{"formula": "S2Zr", "sg": "P21/c, monoclinic", "case": "neutral Zr_i center, periodic cell with 24 atoms", "xc": "HSE03", "calculated largest energy gap near the Fermi level [eV]": 0.395, "calculated highest occupied to lowest unoccupied eigenvalue gap [eV]": 0.000, "experimental value": "undoped S2Zr (1T, P-3m1): band gap 1.68 eV"}
{"formula": "Al6C3N2", "sg": "R-3m, rhombohedral", "xc": "HSE06 hybrid DFT", "remark": "doubtful", "calculated largest energy gap near the Fermi level [eV]": 0.242}
{"formula": "GeS3SeSn", "sg": "P1, triclinic", "case": "As_S center (site 1 of 3), substituted fraction x = 1/18", "xc": "GGA-PBEsol", "remark": "doubtful", "calculated largest energy gap near the Fermi level [eV]": 0.518}
{"formula": "reidite (ZrSiO4)", "sg": "I41/a", "case": "neutral O vacancy, 24-atom cell", "xc": "HSE06 hybrid DFT", "calculated largest energy gap near the Fermi level [eV]": 3.265, "calculated highest occupied to lowest unoccupied eigenvalue gap [eV]": 3.265, "experimental value": "undoped ZrSiO4 (phase not stated): band gap 6.5 eV (approximate)"}
{"formula": "Mg2CoO4", "sg": "Fd-3m", "xc": "MS2", "calculated largest energy gap near the Fermi level [eV]": 0.871, "calculated highest occupied to lowest unoccupied eigenvalue gap [eV]": 0.871}
{"formula": "cubic perovskite BaO3Zr", "case": "Sn_Zr center, substituted fraction x = 1/8", "xc": "HSE06@PBE", "calculated largest energy gap near the Fermi level [eV]": 5.171, "calculated highest occupied to lowest unoccupied eigenvalue gap [eV]": 5.171, "experimental value": "undoped BaO3Zr (cubic perovskite, Pm-3m): band gap 5.33 eV"}
{"formula": "Cl4Cs3Rb", "sg": "Cmmm, orthorhombic", "case": "neutral Rb_Cs center (site 2 of 2), periodic cell with 32 atoms", "xc": "DFT-LDA", "calculated largest energy gap near the Fermi level [eV]": 4.446, "calculated highest occupied to lowest unoccupied eigenvalue gap [eV]": 4.446}
{"formula": "MoSSe7W3", "sg": "P3m1, trigonal", "xc": "HSE06@PBE", "calculated largest energy gap near the Fermi level [eV]": 1.165, "calculated highest occupied to lowest unoccupied eigenvalue gap [eV]": 1.165}
{"formula": "Al2As3Ga", "sg": "P3m1, trigonal", "xc": "r2SCAN meta-GGA", "calculated largest energy gap near the Fermi level [eV]": 1.592, "calculated highest occupied to lowest unoccupied eigenvalue gap [eV]": 1.592}
{"formula": "SeTeZn2", "sg": "R3m, rhombohedral", "case": "Cd_Zn center (next to 1 Se and 3 Te), substituted fraction x = 1/14", "xc": "HSE06@PBE", "calculated largest energy gap near the Fermi level [eV]": 1.268, "calculated highest occupied to lowest unoccupied eigenvalue gap [eV]": 1.268, "experimental value": "undoped ZnSe0.5Te0.5 (alloy, F-43m): band gap 2.3 eV"}
{"formula": "In3GaSe4", "sg": "P3m1", "xc": "PBE+D3(BJ)", "calculated largest energy gap near the Fermi level [eV]": 0.321, "calculated highest occupied to lowest unoccupied eigenvalue gap [eV]": 0.321}
{"formula": "rhombohedral Al4C3", "sg": "R-3m, rhombohedral", "xc": "DFT-LDA", "calculated largest energy gap near the Fermi level [eV]": 1.298, "calculated highest occupied to lowest unoccupied eigenvalue gap [eV]": 1.298, "experimental value": "band gap 2.0 eV (approximate value)"}
{"formula": "W2Mo2Se7Te", "sg": "Cm", "case": "Bi substituting for Te, 1 in 4", "xc": "rVV10", "calculated largest energy gap near the Fermi level [eV]": 0.624, "calculated highest occupied to lowest unoccupied eigenvalue gap [eV]": 0.034}
{"formula": "CdCuF4", "sg": "I4/mcm, tetragonal", "case": "Ag_Cu center, substituted fraction x = 1/4", "xc": "PBE+U", "remark": "doubtful: the cell isn't fully relaxed", "calculated largest energy gap near the Fermi level [eV]": 0.786, "calculated highest occupied to lowest unoccupied eigenvalue gap [eV]": 0.458}
{"formula": "AlN5Sc4", "sg": "R-3m, rhombohedral", "case": "Cd_Al center, substituted fraction x = 1/4", "xc": "MS2", "calculated largest energy gap near the Fermi level [eV]": 0.572, "calculated highest occupied to lowest unoccupied eigenvalue gap [eV]": 0.000}
{"formula": "AlGa2NP2", "sg": "Imm2, orthorhombic", "case": "neutral P_i center, periodic cell with 30 atoms", "xc": "GGA-PBEsol", "calculated largest energy gap near the Fermi level [eV]": 0.311, "calculated highest occupied to lowest unoccupied eigenvalue gap [eV]": 0.000}
{"formula": "MoSe2", "case": "isolated sheet", "xc": "GGA-PBEsol", "calculated largest energy gap near the Fermi level [eV]": 1.584, "calculated highest occupied to lowest unoccupied eigenvalue gap [eV]": 1.584}
{"formula": "CdSe2Zn", "sg": "R3m, rhombohedral", "case": "Ga_Cd center, substituted fraction x = 1/7", "xc": "r2SCAN meta-GGA", "calculated largest energy gap near the Fermi level [eV]": 1.071, "calculated highest occupied to lowest unoccupied eigenvalue gap [eV]": 0.000, "experimental value": "undoped CdSe2Zn (alloy, F-43m): band gap 2.1 eV (experimental value quoted from Adachi's 2009 compilation)"}
{"formula": "Ge4SSe7", "sg": "C2, monoclinic", "xc": "r2SCAN meta-GGA", "calculated largest energy gap near the Fermi level [eV]": 2.051, "calculated highest occupied to lowest unoccupied eigenvalue gap [eV]": 2.051}
{"formula": "H4NF", "sg": "P63mc", "case": "C substituting for N, 1 in 6", "xc": "GGA-PBE", "remark": "doubtful", "calculated largest energy gap near the Fermi level [eV]": 2.845}
{"formula": "AlGa5N6", "sg": "Cm, monoclinic", "case": "neutral Al_Ga center (site 3 of 5), periodic cell with 24 atoms", "xc": "PBE0@PBE", "calculated largest energy gap near the Fermi level [eV]": 4.376, "calculated highest occupied to lowest unoccupied eigenvalue gap [eV]": 4.376}
{"formula": "HfO8TiZr2", "sg": "Cm, monoclinic", "xc": "HSE06 hybrid DFT", "calculated largest energy gap near the Fermi level [eV]": 4.476, "calculated highest occupied to lowest unoccupied eigenvalue gap [eV]": 4.476}
{"formula": "Hf3O8Zr", "sg": "P-42m, tetragonal", "case": "neutral Vac_Hf center (site 1 of 2), periodic cell with 24 atoms", "xc": "GGA-PBE", "calculated largest energy gap near the Fermi level [eV]": 2.653, "calculated highest occupied to lowest unoccupied eigenvalue gap [eV]": 0.502}
{"formula": "MgPbO2", "sg": "P4mm", "xc": "rev-vdW-DF2", "calculated largest energy gap near the Fermi level [eV]": 1.627, "calculated highest occupied to lowest unoccupied eigenvalue gap [eV]": 1.627}